Compound  Space group  experimental value  Method  Bulk modulus K [GPa]
ordered Zr$_{0.5}$Ti$_{0.5}$O$_{2}$  P2$_{1}$/c, no. 14  Zr0.5Ti0.5O2 (columbite-type (alpha-PbO2), disordered cations, Pbcn): bulk modulus 144 GPa (ceramic, 300 K, high-pressure x-ray diffraction)  r²SCAN  142
YPt$_{4}$In  Cmmm, no. 65  -  r²SCAN  173
FeIn$_{2}$Te$_{4}$  Cm, no. 8  -  r²SCAN  25
Ti$_{6}$N$_{5}$  C2/m, no. 12  -  r²SCAN  247
Ca$_{4}$Nd$_{4}$Cu$_{3}$Al$_{2}$O$_{16}$  I4/mmm, no. 139  -  r²SCAN  149
Mg$_{2}$Mn$_{2}$C$_{3}$  C2/m, no. 12  -  r²SCAN  125
BaHg2(AsO4)2  P-1  -  r²SCAN  60
Rb$_{2}$K$_{2}$TiSiF$_{12}$  R$\bar{3}$m, no. 166  -  r²SCAN  22
BeAlVO$_{4}$  Pnma, no. 62  -  r2SCAN+U  224
BaU2O6  Pnma  -  r2SCAN+U  98
Li$_{2}$CrNbV$_{2}$O$_{8}$  C2/c, no. 15  -  r²SCAN  126
SiB$_{2}$P$_{2}$  I4$_{1}$md, no. 109  -  r²SCAN  148